First-principles data

Task: estimate the DFT (r2SCAN) result for SrScHf2N4 (space group C2/m).
Answer: crystallographic density Dx 8.78 g/cm3, ΔE vs. competing phases 88 meV/atom, cohesion energy 6.49 eV atom⁻¹ and DOS at the Fermi level 0.18 per eV per atom

Q: What does DFT (r2SCAN) give for Ti₁₇O₃₂ (space group I4̄m2, no. 119)?
A: The volume is 11.4 Å³ per atom.

Q: What does DFT (r2SCAN) give for Pb₂Ru₂Ti₃ (space group I4/mmm, no. 139)?
A: The crystallographic density Dx is 9.46 g/cm3, the ΔE vs. competing phases is 147 meV/atom, the cohesion energy is 4.98 eV atom⁻¹ and the DOS at the Fermi level is 0.50 per eV per atom.

Q: What does DFT (r2SCAN) give for a neutral In-site vacancy in InLi₃N₂ (space group Ia3̄, no. 206)?
A: The ΔM_tot per vacancy is 1 Bohr magnetons.

Task: estimate the PBE0 result for YHO (space group P2₁/c, no. 14).
Answer: calculated smallest direct gap 5.61 eV, crystallographic density Dx 4.23 g/cm3 and ΔE vs. competing phases 44 meV/atom

Task: estimate the r²SCAN+U result for a neutral O vacancy in HfVO3 (space group R-3).
Answer: ΔM_tot per vacancy 0.00 Bohr magnetons

Task: estimate the RPBE result for a GaPt₄La(0 0 1) slab (space group Cmmm, no. 65).
Answer: ΔE_ads(CH₃) at the RPBE level 0.47 eV

Q: What does DFT (r2SCAN) give for TaP (space group P6₃/mmc, no. 194)?
A: The rigidity modulus is 111 GPa and the tensile modulus is 284 GPa.

Task: estimate the DFT (r2SCAN) result for the (010) surface of V5GaC2 (space group Immm).
Answer: E_surf 2.79 J/m²

Task: estimate the DFT (r2SCAN) result for Nb₄Zr₃Y₄C₈ (space group C2/m, no. 12).
Answer: rigidity modulus 80 GPa and tensile modulus 199 GPa

Q: What does r²SCAN+U give for Ce₃P₄O₁₆ (space group P1̄, no. 2)?
A: The crystallographic density Dx is 4.64 g/cm3 and the ΔE vs. competing phases is 23 meV/atom.

Task: estimate the the study of doping limits (r²SCAN, against HSE06's band edges) result for Cu5Sc3In2O10 (space group C2221).
Answer: p-type pinning energy relative to the VBM -0.31 eV

Q: What does DFT (r2SCAN) give for a Zn₃Be₁₂Cu₈Zr₂Sc₄(1 1 2̄) slab (space group C2/m, no. 12)?
A: The E_surf is 2.01 J/m².

Task: estimate the DFT (r2SCAN) result for a neutral O vacancy in La7Sc8ThO24 (space group P-1).
Answer: ΔM_tot per vacancy 0.71 Bohr magnetons

Task: estimate the hybrid DFT (HSE06) result for AlGa₂InAs₄ (space group Pmn2₁, no. 31).
Answer: calculated bandgap 1.42 eV

Task: estimate the DFT (r2SCAN) result for Cu₂LiSi (space group Fm3̄m, no. 225).
Answer: volume 11.6 Å³ per atom
Experiment gives it a volume of 12.04 Å³/atom (diffraction).

Q: What does r²SCAN+rVV10 give for Sr₃GeSe₃S (space group R3m, no. 160)?
A: The formation energy per atom is -1.85 eV atom⁻¹.

Task: estimate the DFT (r2SCAN) result for a Pt₃Sm₃Ca₂(112̄2) slab (space group P6₃/mcm, no. 193).
Answer: work function 2.86 eV

Task: estimate the DFT (r2SCAN) result for a Ti₆ScC₃O₆(0001) slab (space group P3̄1m, no. 162).
Answer: E_surf 1.33 J/m²

Task: estimate the DFT (r2SCAN) result for Zr₂GeO₆ (space group I4₁/a, no. 88).
Answer: crystallographic density Dx 5.98 g/cm3, ΔE vs. competing phases 16 meV/atom and cohesion energy 6.69 eV atom⁻¹

Q: What does DFT (r2SCAN) give for a NbRuO₄(1 1 1) slab (space group P2₁/c, no. 14)?
A: The E_surf is 1.27 J/m².

Q: What does DFT (r2SCAN) give for Al₆Ni₉Si₁₀ (space group R3m, no. 160)?
A: The volume is 13.1 Å³ per atom.

Task: estimate the DFT (r2SCAN) result for a Ru₃Mn(101̄0) slab (space group P6₃/mmc, no. 194).
Answer: E_surf 2.69 J/m²

Q: What does r²SCAN+rVV10 give for SnPbBaTeSe₂ (space group Pmn2₁, no. 31)?
A: The net magnetic moment μ is 0.00 μB/atom.